DFT results

At the MACE-MPA-0 (machine-learned potential) level, Al4Pt (Ccce) (remark: without LO-TO splitting) shows a highest zone-center phonon of 330 cm-1.
At the PET-OMat-S (machine-learned potential) level, Mn3Ge (Pm-3m) (remark: without LO-TO splitting) shows a highest zone-center phonon of 306 cm-1.
At the PET-MAD-S 1.6+D3(BJ) (machine-learned potential) level, GeSSe (P3m1) (remark: without LO-TO splitting) shows a highest zone-center phonon of 363 cm-1.
According to PET-MAD-S 1.6 (machine-learned potential), Pb2SnSe3 (Immm) (remark: without LO-TO splitting) has a highest zone-center phonon of 126 cm-1.
According to PET-MAD-S 1.6 (machine-learned potential), Ga2Tl2S3Se (Pm) (remark: without LO-TO splitting) has a highest zone-center phonon of 339 cm-1.
At the MACE-MPA-0 (machine-learned potential) level, ScBPAs (R3m) (remark: without LO-TO splitting) shows a highest zone-center phonon of 517 cm-1.
At the r²SCAN level, MgGeN2 (R3m) (-1.6% biaxial strain in the (0001) plane) (remark: without LO-TO splitting) shows a highest zone-center phonon of 853 cm-1.
According to PET-OMat-S (machine-learned potential), W2Co2CuAl3 (Pmmm) (remark: doubtful: it relaxed to a cell whose proportions differ from the given one's by over 8%; without LO-TO splitting) has a highest zone-center phonon of 371 cm-1.
At the GGA-PBE level, a 2D sheet of SnSSe (remark: without LO-TO splitting) shows a highest zone-center phonon of 320 cm-1.
In experiments on unstrained HfS2 (P-3m1), the highest zone-centre phonon is 336 cm⁻¹ (single crystal, Raman scattering). At the optB88-vdW level, HfS2 (P-3m1) (lattice parameters set to HfSe2 values) (remark: without LO-TO splitting) shows a highest zone-center phonon of 299 cm-1.
At the r²SCAN level, Cd2SeTe (P4/mmm) (remark: without LO-TO splitting) shows a highest zone-center phonon of 139 cm-1.
At the r2SCAN+rVV10 level, MgPb3O4 (P4/mmm) (remark: without LO-TO splitting) shows a highest zone-center phonon of 623 cm-1.
In the lab, unstrained InAgO2 (3-layer polytype, R-3m) shows a highest zone-centre phonon of 614 cm⁻¹ (powder, Raman). At the PET-OMAD-S (machine-learned potential) level, delafossite InAgO2 (-3.6% (10-10) biaxial strain) (remark: without LO-TO splitting) shows a highest zone-center phonon of 653 cm-1.
According to GGA-PBEsol, a 2D sheet of ZrHfS4 (uniaxially strained by +2.4% along a shortest lattice vector, transverse dimensions unchanged) (remark: without LO-TO splitting) has a highest zone-center phonon of 326 cm-1.
Experimentally, SiO2 (P3121) has a highest zone-centre phonon of 1157 cm⁻¹ (1.5 K, infrared reflectivity fit). According to GGA-PBEsol, α-quartz SiO2 (remark: without LO-TO splitting) has a highest zone-center phonon of 1140 cm-1.
According to PET-OMat-S (machine-learned potential), Mg3S2Se (I4/mmm) (remark: without LO-TO splitting) has a highest zone-center phonon of 270 cm-1.
Experiment gives ZnO (P63mc) a highest zone-centre phonon of 552 cm⁻¹ (the silent B1 mode, at 10 K, by inelastic neutron scattering, on a single crystal). At the GGA-PBE level, wurtzite ZnO (P6_3mc) (under 20 GPa pressure) (remark: without LO-TO splitting) shows a highest zone-center phonon of 600 cm-1.
At the GGA-PBEsol level, NaIrSi3 (I4mm) (remark: without LO-TO splitting) shows a highest zone-center phonon of 410 cm-1.
At the CHGNet 0.3.0 (machine-learned potential) level, Hg2STe (P4/mmm) (lattice parameters set to Eu2STe values) (remark: without LO-TO splitting) shows a highest zone-center phonon of 50 cm-1.
According to GGA-PBEsol, Mg4CdO5 (Immm) (remark: without LO-TO splitting) has a highest zone-center phonon of 607 cm-1.
According to LDA, CsBa2PI2 (P-6m2) (+3.38% shear strain between [0001] and [11-20]) (remark: without LO-TO splitting) has a highest zone-center phonon of 229 cm-1.
According to PBE+D3, 1T-SnSe2 (P-3m1) (remark: without LO-TO splitting) has a highest zone-center phonon of 238 cm-1.
According to GGA-PBE, a sheet of TaS2 (remark: without LO-TO splitting) has a highest zone-center phonon of 385 cm-1.
At the MACE-MPA-0 (machine-learned potential) level, LuGaAlN3 (Imm2) (remark: without LO-TO splitting) shows a highest zone-center phonon of 625 cm-1.
According to SevenNet-l3i5 (machine-learned potential), SnTiCa2O6 (Pmm2) (remark: without LO-TO splitting) has a highest zone-center phonon of 751 cm-1.
In the lab, Si0.5Ge0.5 (diamond-type random alloy, Fd-3m) shows a highest zone-centre phonon of 490 cm⁻¹ (film, 300 K, Raman scattering). At the r²SCAN level, SiGe (Pmm2) (-1.5% (001) biaxial strain) (remark: without LO-TO splitting) shows a highest zone-center phonon of 488 cm-1.
At the PET-MAD-S 1.6 (machine-learned potential) level, Ga4Ru3 (C2/m) (remark: without LO-TO splitting) shows a highest zone-center phonon of 260 cm-1.
According to PET-OMAD-S (machine-learned potential), VWSi2 (Pmm2) (remark: without LO-TO splitting) has a highest zone-center phonon of 446 cm-1.
At the PET-OMat-S (machine-learned potential) level, a 2D sheet of Ge2SSe (biaxially strained in plane by +0.5%) (remark: doubtful: it relaxed to a cell whose proportions differ from the given one's by over 8%; without LO-TO splitting) shows a highest zone-center phonon of 302 cm-1.
According to Tersoff (force field), Ge3Si5 (Amm2) (remark: without LO-TO splitting) has a highest zone-center phonon of 516 cm-1.
According to GGA-PBE, VNbN2 (Pmm2) (+1.6% (001) biaxial strain) (remark: without LO-TO splitting) has a highest zone-center phonon of 603 cm-1.
In experiments on Se (P3121), the highest zone-centre phonon is 237 cm⁻¹ (trigonal, A1 mode, Raman scattering). At the PET-OMat-S+D3(BJ) (machine-learned potential) level, Se (P3121) (remark: without LO-TO splitting) shows a highest zone-center phonon of 207 cm-1.